First-principles data

Compound, Space group, System, lab value, Theory, Remark, Result
In3AsSb2, Cm, "As_Sb^0, 30-atom supercell at +2.25% equibiaxial strain parallel to (001), pure elements as reservoirs", -, DFT (PBE), doubtful: it includes the strain energy of another functional's geometry, E_f -0.30 eV
LiGaGe-type LiZnSb, -, "(10-10) surface, 11.6-Å-thick slab", -, DFT (PBE), -, valence band maximum below the vacuum level 4.16 eV
W2Mo2S7Te, P1, -, -, rVV10, -, a-axis lattice constant 3.258 angstrom; cell length b 5.623 angstrom; c 13.25 angstrom
Sn2Si3Ge5, Cm, "Sb_Sn (site 2 of 2), on 1 of 6 sublattice sites", -, DFT (LDA), -, substitution energy 0.59 eV
Ge5SiC2, P3m1, -, -, DFT (PBEsol), -, mean atomic volume 16.8 Å³ per atom
TaSiC2, P3m1, "V_C^0 (next to 3 Si and 1 Ta), calculated in a cell of 36 atoms", -, DFT (PBEsol), -, "near-Fermi-level density of states (DOS, window half-width ≈ 0.4 eV) 0.413 states/eV per atom"
AgInSe2, P4/nmm, "(100) surface, 3.9-Å-thick slab", -, DFT (r2SCAN), doubtful: it includes the strain energy of another functional's geometry, γ_surf 0.12 J/m2
TaNbC2, R-3m, "(010) surface, 7.9-Å-thick slab", -, DFT (PBEsol), -, mean nearest-neighbour (NN) spacing 2.140 angstrom; film thickness t from the outermost nuclear positions 6.293 angstrom; minimum interatomic distance 2.070 angstrom
NaCl, -, "(001) surface, 14.0-Å-thick slab", bulk NaCl (Fm-3m): band gap = 8.75 eV (at an uncertain temperature), HSE06@PBE, -, theoretical band gap 6.38 eV
GeO, P4/nmm, "sheet, 1 layer", -, rev-vdW-DF2, -, me* 0.41 m_e
GaAlP2, P-4m2, "(100) surface, 5.8-Å-thick slab", -, HSE06@PBE, -, electron affinity (EA) 4.84 eV
In6Se5S, Cm, "2D sheet, 1L nanosheet", -, PBE+D3(BJ), doubtful, electron affinity (EA) 4.42 eV
InSb, -, "(110) surface, 11.7-Å-thick slab", "electron affinity = 4.59 eV (single crystal, (110) face, photoelectric threshold minus gap)", DFT (PBE), -, electron affinity (EA) 4.03 eV
CdZnCl2Br2, Cm, -, -, r2SCAN+D3(BJ), -, direction-averaged hole mass mh (harmonic mean) 1.112 m_e
In2NP, P3m1, "(11-20) surface, 3.8 Å film", -, DFT (PBEsol), -, mean nearest-neighbour (NN) spacing 2.157 angstrom; film thickness t from the outermost nuclear positions 3.022 angstrom; minimum interatomic distance 2.049 angstrom
Ta2NbN3, P3, -, -, DFT (r2SCAN), -, a-axis lattice constant 5.208 angstrom; c 5.818 angstrom